Within r2SCAN+SOC, LiAgPb2I6 (R3) (external pressure of 6 GPa) is found to have a mean atomic volume of 31.7 Å3/atom.
Within GGA-PBEsol, Pb2Sn2S3Se (Pm) is found to have a mean atomic volume of 25.3 Å3/atom.
Within AM05, CaNi3B (P4mm) is found to have a mean atomic volume of 12.3 Å3/atom.
Cu2HgSiS4 (Pc) was studied in HSE, where its mean atomic volume equals 19.6 Å3/atom.
Zr2SnS5Se (P3m1) was studied in rVV10, where its mean atomic volume equals 23.7 Å3/atom.
In the lab, V2MoO8 (Cmm2) shows a volume of 13.18 Å³/atom (diffraction). V2MoO8 (Cmm2) was studied in r²SCAN, where its mean atomic volume equals 13.1 Å3/atom.
Within GGA-PBEsol, MgScCu (Cmcm) is found to have a mean atomic volume of 17.8 Å3/atom.
When Mn3Si (Fm-3m) is measured, the volume is 11.67 Å³/atom (diffraction). Within PET-OMat-S (machine-learned potential), Mn3Si (Pm-3n) is found to have a mean atomic volume of 11.0 Å3/atom.
Within HSE, CsInMo2O8 (P-3m1) is found to have a mean atomic volume of 20.8 Å3/atom.
GaAl4P5 (I-4) (-0.5% biaxial strain parallel to (110)) was studied in GGA-PBEsol, where its mean atomic volume equals 20.3 Å3/atom.
Experimentally, unstrained ScN (Fm-3m) has a volume of 11.39 Å³/atom (diffraction). Within GGA-PBEsol, rock-salt ScN (Fm-3m) (-1.5% biaxial strain in the (110) plane) is found to have a mean atomic volume of 10.9 Å3/atom.
AsSeCl (P3m1) (at 4 GPa) was studied in LDA, where its mean atomic volume equals 20.7 Å3/atom.
In experiments on unstrained ZnAl2O4 (Fd-3m), the volume is 9.46 Å³/atom (diffraction). Within PET-MAD-S 1.6 (machine-learned potential), gahnite (ZnAl2O4) (-0.5% biaxial strain parallel to (001)) is found to have a mean atomic volume of 9.4 Å3/atom.
Within GGA-PBEsol, Pb3SrNb2O9 (P-3m1) is found to have a mean atomic volume of 15.6 Å3/atom.
NaCdIrH6 (F-43m) (external pressure of 5 GPa) was studied in GGA-PBEsol, where its mean atomic volume equals 8.5 Å3/atom.
As measured, Sc2RuIn (P4/mmm) has a volume of 19.23 Å³/atom (293 K, diffraction). Sc2RuIn (P4/mmm) was studied in HSE, where its mean atomic volume equals 19.4 Å3/atom.
Within r2SCAN+D3(BJ), AuC2N3 (Cmcm) is found to have a mean atomic volume of 13.6 Å3/atom.
YScInN3 (P3m1) (-1% biaxial strain parallel to (0001)) was studied in GGA-PBEsol, where its mean atomic volume equals 12.4 Å3/atom.
Within ωB97X, Li2ZnSnS2Se2 (C2) is found to have a mean atomic volume of 23.0 Å3/atom.
Within PET-OMat-S (machine-learned potential), TaNb3VN5 (P3m1) is found to have a mean atomic volume of 10.6 Å3/atom.
Cs2TiBr4Cl2 (I4/mmm) was studied in optB88-vdW, where its mean atomic volume equals 32.8 Å3/atom.
Within r²SCAN, ScInAl2N4 (R-3m) (-1.2% biaxial strain parallel to (0001)) is found to have a mean atomic volume of 9.9 Å3/atom.
Within MACE-MPA-0+D3(BJ) (machine-learned potential), AcZn2VN4 (I-42m) (+2% uniaxial strain parallel to [001]) is found to have a mean atomic volume of 13.0 Å3/atom.
SnGe7 (R3) was studied in PET-OMat-S (machine-learned potential), where its mean atomic volume equals 23.0 Å3/atom.